Computed values

r2SCAN+rVV10 run on orthorhombic K2CePd3S6 [Fmmm, #69] finished: calculated E_g (direct) = 0.95 eV
hybrid DFT (HSE06) run on AgNiF6 [R-3] finished: calculated E_g (direct) = 0.84 eV
hybrid DFT (HSE06) run on Fr2NaSbBr6 [Fm-3m] finished: calculated E_g (direct) = 3.41 eV, calculated band gap with SOC = 3.08 eV, calculated direct band gap with SOC = 3.31 eV
hybrid DFT (HSE06) run on Cs2BeO2 [C2/m] finished: calculated E_g (direct) = 3.92 eV, calculated band gap with SOC = 3.83 eV
hybrid DFT (HSE06) run on rhombohedral Ca3Si9B36C [R3m, #160] finished: calculated E_g (direct) = 2.66 eV, calculated band gap with SOC = 2.42 eV
hybrid DFT (HSE06) run on orthorhombic Bi2PaMoO8 [Cmmm, #65] finished: calculated E_g (direct) = 1.98 eV
GW (G0W0@r2SCAN) run on rhombohedral ordered Hg0.5Cd0.5O [R-3m, #166] finished: calculated E_g (direct) = 2.03 eV, quasiparticle renormalization factor Z at the VBM = 0.74, renormalisation factor Z at the conduction-band minimum = 0.81, calculated band gap with SOC = 2.07 eV, calculated direct band gap with SOC = 2.07 eV
hybrid DFT (HSE06) run on Sr2ScUO6 [P21/c] finished: calculated E_g (direct) = 3.90 eV
hybrid DFT (HSE06) run on K3Ac2PuO6 [C2/m] finished: calculated E_g (direct) = 2.37 eV
GW (G0W0@r2SCAN) run on cobalt aluminate spinel finished: calculated E_g (direct) = 5.19 eV, calculated band gap with SOC = 5.02 eV, quasiparticle renormalization factor Z at the VBM = 0.72, renormalisation factor Z at the conduction-band minimum = 0.84; vs lab value: CoAl2O4 (Fd-3m): band gap 3.9 eV (powder, nanostructure, diffuse reflectance)
hybrid DFT (HSE06) run on tetragonal Na6Be2O5 [P4_2/mnm, #136] finished: calculated E_g (direct) = 3.88 eV, calculated band gap with SOC = 3.58 eV
hybrid DFT (HSE06) run on rhombohedral Ba3Ta2S8 [R-3m, #166] finished: calculated E_g (direct) = 3.33 eV, calculated band gap with SOC = 3.10 eV, calculated direct band gap with SOC = 3.31 eV
DFT (r2SCAN) run on LiSr2TcH6 [P-3m1] finished: calculated E_g (direct) = 2.07 eV
hybrid DFT (HSE06) run on K6NiCl8 [Fm-3m] finished: calculated E_g (direct) = 5.05 eV
hybrid DFT (HSE06) run on monoclinic NaCeAgS3 [P2_1/m, #11] finished: calculated E_g (direct) = 1.78 eV, calculated band gap with SOC = 1.56 eV, calculated direct band gap with SOC = 1.63 eV
hybrid DFT (HSE06) run on Ba2PaOsO8 [P-1] finished: calculated E_g (direct) = 1.69 eV
hybrid DFT (HSE06) run on hexagonal La4MnOS6 [P6_3mc, #186] finished: calculated E_g (direct) = 3.30 eV
hybrid DFT (HSE06) run on triclinic C12H10AgN5O3 [P-1, #2] finished: calculated E_g (direct) = 3.91 eV, calculated band gap with SOC = 3.86 eV
r2SCAN+rVV10 run on monoclinic rubidium tetrabromozincate (Rb2ZnBr4) [P2_1/c, #14] finished: calculated E_g (direct) = 4.39 eV
DFT (r2SCAN) run on monoclinic Mg2HfZrN4 [P2/m, #10] finished: calculated E_g (direct) = 1.50 eV, calculated band gap with SOC = 1.46 eV
hybrid DFT (HSE06) run on KNa2PuCl6 [R3] finished: calculated E_g (direct) = 3.77 eV
hybrid DFT (HSE06) run on tetragonal CsNa2PS4 [I-42m, #121] finished: calculated E_g (direct) = 3.79 eV, calculated band gap with SOC = 3.78 eV
r2SCAN+U run on triclinic CoP3O9 [P-1, #2] finished: calculated E_g (direct) = 0.79 eV
hybrid DFT (HSE06) run on orthorhombic Ba2BeZrS5 [Cmc2_1, #36] finished: calculated E_g (direct) = 1.91 eV, calculated band gap with SOC = 1.76 eV